Simulation summary

compound & symmetry & system & experimental value & functional & remark & volume per atom [Å^3/atom] \\
\hline
antiperovskite AlCLu$_3$ & - & - & - & LDA & - & 19.8 \\
monoclinic C$_4$H$_7$I$_2$NS$_2$ & Cc & - & volume = 15.58 Å³/atom (293 K, diffraction) & PET-MAD-S 1.6 (machine-learned potential) & - & 15.8 \\
tetragonal AuLi$_4$ & I4/m & - & - & BEEF-vdW & - & 16.2 \\
CFN & Imm2 & - & - & r²SCAN+D3(BJ) & doubtful & 15.9 \\
hexagonal yttrium monotelluride & P-6m2 & - & YTe (Fm-3m): volume = 28.57 Å³/atom (diffraction) & r2SCAN & - & 29.6 \\
PtNi & Pmmn & -2% uniaxial strain along [001] & - & CHGNet 0.3.0 (machine-learned potential) & - & 13.3 \\
Ru4CoIr7 & C2 & - & - & PBEsol & - & 13.5 \\
C2H5N7O4 & P21/c & - & volume = 9.37 Å³/atom (153 K, diffraction) & r²SCAN+D3(BJ) & - & 9.2 \\